Calculated properties

With RPBE+SOC, we obtain for TiAl3 (P4/mmm) a cell volume per atom of 17 A^3/atom. Calculations on Al2AsSb (R3m) (ε_biax = +0.8% in the (0001) plane) with DFT-PBE yield a cell volume per atom of 27 A^3/atom. With DFT (LDA), we obtain for NiSi2 (Fm-3m) a cell volume per atom of 13 A^3/atom. As measured, NiSi2 (Fm-3m) has a volume of 13.17 Å³/atom (diffraction). Calculations on CsKZnSe2 (P-4m2) with DFT-PBEsol yield a cell volume per atom of 31 A^3/atom. Calculations on Al2InGaO6 (P-3m1) with CHGNet 0.3.0 (machine-learned potential) yield a cell volume per atom of 11 A^3/atom. With DFT-PBE, we obtain for GaSc3N4 (Pmm2) (at 2 GPa) a cell volume per atom of 13 A^3/atom. With RPBE, we obtain for KScO2 (R-3m) a cell volume per atom of 15 A^3/atom. With PET-OMat-S+D3(BJ) (machine-learned potential), we obtain for HfZr2GeO8 (Amm2) (at 1.5 GPa) a cell volume per atom of 11 A^3/atom. Calculations on TaNbCo4 (P-3m1) (ε_biax = +2% in the (0001) plane) with DFT-PBE yield a cell volume per atom of 13 A^3/atom. Calculations on CoRu3Si4 (Pm) (+0.75% uniaxial strain along [100]) with CHGNet 0.3.0 (machine-learned potential) yield a cell volume per atom of 13 A^3/atom. With PET-OMat-S (machine-learned potential), we obtain for cubic WO3 a cell volume per atom of 14 A^3/atom. As measured, WO3 (P21/c) has a volume of 13.24 Å³/atom (diffraction). Calculations on In3GaP4 (P-43m) (ε_biax = +2.4% in the (111) plane) with SevenNet-l3i5 (machine-learned potential) yield a cell volume per atom of 26 A^3/atom. Calculations on Ga2Al3P5 (I-4m2) (at 1.5 GPa) with DFT-PBE yield a cell volume per atom of 20 A^3/atom. Calculations on PtTiSi (F-43m) with DFT-r2SCAN yield a cell volume per atom of 16 A^3/atom. With DFT-PBEsol, we obtain for AgInTe2 (P-4m2) a cell volume per atom of 34 A^3/atom. In experiments on AgInTe2 (I-42d), the volume is 33.02 Å³/atom (diffraction). With DFT-PBEsol, we obtain for SnSi5C6 (R3) (ε_biax = +0.8% in the (0001) plane) a cell volume per atom of 11 A^3/atom. With PW91, we obtain for rock-salt ScN (Fm-3m) a cell volume per atom of 11 A^3/atom. Experiment gives ScN (Fm-3m) a volume of 10.94 Å³/atom (diffraction). Calculations on tetragonal BaSnF4 (+2% uniaxial strain parallel to [110]) with PET-OMat-S+D3(BJ) (machine-learned potential) yield a cell volume per atom of 18 A^3/atom. Calculations on Cd2Zn3S3Se2 (R3m) with DFT-PBEsol yield a cell volume per atom of 23 A^3/atom. With MACE-MPA-0 (machine-learned potential), we obtain for Ni3Sb2PBr (C2) (+2.25% uniaxial strain along [100]) a cell volume per atom of 19 A^3/atom. Calculations on Sr3Hf2ZrO9 (P4/mmm) with DFT-PBEsol yield a cell volume per atom of 14 A^3/atom. With DFT-PBE, we obtain for RuIr2NbO8 (Cmm2) (+0.8% uniaxial strain parallel to [001]) a cell volume per atom of 11 A^3/atom. With MEAM (force field), we obtain for C14 Laves phase NbFe2 (P63/mmc) (ε_biax = +2% in the (0001) plane) a cell volume per atom of 14 A^3/atom. With RPBE, we obtain for B1 RbBr a cell volume per atom of 48 A^3/atom. Experiment gives RbBr (Fm-3m) a volume of 40.65 Å³/atom (diffraction). Calculations on La3Ru4Fe4B6 (Fmm2) with SevenNet-0 (machine-learned potential) yield a cell volume per atom of 13 A^3/atom. With SevenNet-l3i5 (machine-learned potential), we obtain for PdNi (Fd-3m) a cell volume per atom of 13 A^3/atom. Calculations on ScSbO4 (I-4) with SevenNet-l3i5+D3(BJ) (machine-learned potential) yield a cell volume per atom of 26 A^3/atom. Calculations on WTiO4 (Cmmm) (at 2.5 GPa) with PET-OMAD-S (machine-learned potential) yield a cell volume per atom of 11 A^3/atom. With DFT-PBEsol, we obtain for Hf4ZrN5 (Immm) a cell volume per atom of 11 A^3/atom. Calculations on ZrNbCN (R3m) (ε_biax = +2% in the (0001) plane) with DFT-PBEsol yield a cell volume per atom of 12 A^3/atom. Calculations on Ti2CuAl (Pmmm) with SevenNet-l3i5 (machine-learned potential) yield a cell volume per atom of 15 A^3/atom. Calculations on Fe13Sn3 (Pm-3m) (at 5 GPa) with MACE-MPA-0 (machine-learned potential) yield a cell volume per atom of 13 A^3/atom.